Crystal; Symmetry; Case; Functional; Remark; Result; experimental value
CsFH₂Mg; No. 123; -; DFT-PBEsol; -; me* 0.38 m0; -
MgY2Cu; P4/mmm; -; HISS; -; lowest zone-center optical phonon frequency (negative if imaginary) 98.67 cm⁻¹; -
ordered Ta₀.₅Nb₀.₅V₂; No. 216; -; r2SCAN+SOC; -; average DOS within approximately ±0.2 eV of the Fermi level 1.479 states/eV per atom; -
La4Pd2Zn2BC; I4/mmm; +2.4% uniaxial strain along [100], other dimensions held; DFT-HSE06; -; computed bandgap energy 0.0 eV; -
F₅SrTi; No. 15; 4.5 GPa; DFT-PBEsol; -; lowest zone-center optical phonon frequency (negative if imaginary) 49.26 cm⁻¹; -
strontium thioaluminate; No. 97; -; PET-MAD-S 1.6 (machine-learned potential); -; bulk modulus K 41 GPa; -
vacancy-ordered double perovskite cesium hexachloroplatinate; -; 4 GPa; DFT-PBEsol; -; computed minimum direct band gap 1.542 eV; Cs2PtCl6 (Fm-3m) at ambient pressure: optical gap 2.16 eV (powder)
AlGaMgSe₃Te; No. 1; -; N12; -; volume per atom 27 A^3/atom; -
NiAs-type barium oxide; -; uniaxially strained by -2.4% along [1-100]; DFT-HSE06; -; lowest zone-center optical phonon frequency (negative if imaginary) 77.87 cm⁻¹; -
AlHf₂Pt₃; No. 166; -; DFT-HSE06; without LO-TO splitting; maximum zone-center phonon frequency (no LO-TO splitting) 383 cm⁻¹; -
Zn3AsCl2I; Pm; -; PBEsol+D3(BJ); doubtful: it includes the strain energy of another functional's geometry; formation energy per atom -0.7 eV atom⁻¹; -
MoNbP₃Zr; No. 146; -; DFT-PBEsol; -; formation energy per atom -1.0 eV atom⁻¹; -
Au₂HPS₄; No. 1; +2% equibiaxial strain in (001); DFT-PBEsol; without LO-TO splitting; maximum zone-center phonon frequency (no LO-TO splitting) 2479 cm⁻¹; -
vacancy-ordered double perovskite rubidium hexachlorostannate; -; uniaxially strained by +1% along [001]; DFT-PBEsol; -; εs 8; -
AgZr3; I4/mmm; on the lattice of MgZr3; HISS; -; "average DOS within approximately ±0.2 eV of the Fermi level 1.026 states/eV per atom; average vF 2.993 10⁵ m/s"; -
Al₃PdZr₂; No. 166; uniaxial ε_[1-100] = +3%, ε⊥ = 0; DFT-HSE06; -; "average DOS within approximately ±0.2 eV of the Fermi level 0.588 states/eV per atom; total energy per atom referenced to zero strain 11.26 meV atom⁻¹; stress along the uniaxial loading direction (positive for tension) 6.775 GPa"; -